DFT results

With HSE06+D3, we obtain for AlCl3 [R-3, no. 148] an atomic volume of 23.0 Å³/atom. In experiments on AlCl3 (C2/m), the volume is 22.09 Å³/atom (diffraction).
With DFT (PBEsol), we obtain for MoRu2W [P4/mmm, no. 123] a compression modulus of 316 GPa.
Calculations on As2Mg [I4_122, no. 98] (3 GPa) with DFT (PBEsol) yield a lowest optical-branch frequency at the BZ center (negative for an imaginary mode) of 70.08 cm^-1.
With HISS, we obtain for HfRu2Zr [Fm-3m, no. 225] an atomic volume of 16.9 Å³/atom.
With CAM-B3LYP, we obtain for AgIrS2 [R-3m] a calculated direct band gap of 4.284 eV.
Calculations on Sn4GeSi3 [R3m] (+6.75% shear strain between [1-100] and [0001]) with hybrid DFT (HSE06) yield a calculated band gap of 0.00 eV.
Calculations on Se3TeV2 [P-3m1, no. 164] with rVV10 yield an atomic volume of 22.2 Å³/atom.
With PET-OMat-S (machine-learned potential), we obtain for Al2Ga2Sb3P [Cmm2] an isotropic aggregate VP of 4.583 km s⁻¹, a vt (polycrystal) of 2.645 km s⁻¹ and an elastic-constant Debye temperature TD of 289.2 K.